Crystal	Space group	System	Functional	Remark	Theoretical lowest direct bandgap [eV]	measured
ordered Rb0.5K0.5CdAs	P4mm	-	HSEsol	-	0.750	-
PbHg2ZnS4	R3m	-	PBEsol+D3(BJ)	-	0.748	-
AgAlS2	P3m1	+3% biaxial strain in the (0001) plane	HISS	-	3.626	unstrained AgAlS2 (I-42d): band gap 3.13 eV (single crystal, room-temperature gap)
BeCd4S5	I-4	at 1 GPa	DFT-HSE06	-	2.641	-
alpha-Si3N4	P31c	+2.25% shear strain between [0001] and [11-20]	DFT-PBEsol	-	4.566	unstrained Si3N4 (P31c): optical gap 5.6 eV (powder, diffuse reflectance edge)
Ga2GeSe	I-42d	at 6 GPa	DFT-HSE06	-	1.673	-
Na2AuH5	I4mm	-	DFT-HSE06	-	2.751	-
SnHg4Se5	I-4	on the lattice of SnCd4Se5	AM05	-	0.847	-
BaWSe4	I41/amd	+2% biaxial strain in the (001) plane, other dimensions held	DD-RSH-CAM	-	2.419	-
In3PSb2	P3m1	-	HISS+SOC	doubtful: the gap is so narrow that the bands may be crossed or inverted	0.040	-
ordered RbNa0.5Li0.5S	P-4m2	-	GW (G₀W₀@HSE06)	-	4.862	-
ScPO4	P21/c	on the lattice of ScSbO4	DFT (LDA)	-	2.509	-
SnS2	Pnnm	on the lattice of PbS2	DFT-HSE06	-	1.146	unstrained SnS2 (CdI2 type, P-3m1): smallest direct gap 2.88 eV (single crystal, forbidden direct transitions, optical absorption)
Ba2Ag2SeTeH2	P4mm	-	DFT-PBEsol	-	1.581	-
BeZn3SeTe3	R3m	-	evGW0@r²SCAN	-	2.336	-
ordered Ga0.75Al0.25P0.5As0.5	Fmm2	+3.6% shear strain between [010] and [001]	DD-RSH-CAM	-	1.969	-